First-principles data

F<sub>2</sub>InO<sub>4</sub>ScSr<sub>2</sub> (space group P2<sub>1</sub>/c) | r²SCAN | mean atomic volume: 14.0 Å³/atom
cinnabar HgTe | r2SCAN+rVV10 | enthalpy of formation: -0.15 eV per atom [experiment: HgTe (F-43m): formation enthalpy -7.6 kcal/mol (298 K)]
Be<sub>2</sub>Si<sub>2</sub>Sm (space group I4/mmm) | r²SCAN | enthalpy of formation: -0.36 eV per atom
CSi (space group P6<sub>3</sub>/mmc) | r²SCAN | mean atomic volume: 10.5 Å³/atom [experiment: CSi (R3m): volume 10.33 Å³/atom (diffraction)]
CoCu<sub>3</sub>Hf<sub>3</sub>Si<sub>2</sub> (space group P-62m) | r2SCAN+rVV10 | shear modulus G: 85 GPa | Young's modulus E: 216 GPa
Al<sub>3</sub>C<sub>3</sub>Y (space group P6<sub>3</sub>mc) | r²SCAN | mean atomic volume: 12.5 Å³/atom
F<sub>2</sub>Li<sub>2</sub>Mg<sub>3</sub>N<sub>5</sub>O<sub>3</sub>Ti<sub>5</sub> (space group P4/mmm), (001) slab | r²SCAN (remark: on the MgO side of (001), next to Mg) | ΔE‡_diss from H<sub>2</sub>(g) (r²SCAN): 2.18 eV | transition-state energy E<sub>TS</sub> for dissociative adsorption of H<sub>2</sub> (r²SCAN): 2.18 eV | r2SCAN energy of H<sub>2</sub> fragments coadsorbed on neighboring sites: 1.99 eV
ClPZn<sub>2</sub> (space group I-42d) | HSE | calculated min. direct gap: 2.99 eV | theoretical density: 3.63 g/cm3 | decomposition energy (negative if stable): 24 meV per atom
F<sub>4</sub>K<sub>2</sub>MoO<sub>3</sub> (space group Cmc2<sub>1</sub>) | r2SCAN+rVV10 | hole self-trapping energy: 1.46 eV | depth of the hole polaron level: 3.04 eV
Ca<sub>3</sub>O<sub>9</sub>Sc<sub>4</sub> (space group Amm2) | r²SCAN | shear modulus G: 83 GPa | Young's modulus E: 211 GPa
B<sub>3</sub>NbW<sub>2</sub> (space group Cmcm) | r²SCAN | total magnetic moment per atom: 0.00 μB per atom
HfFeP (space group Pnma) | r²SCAN | bulk modulus K: 171 GPa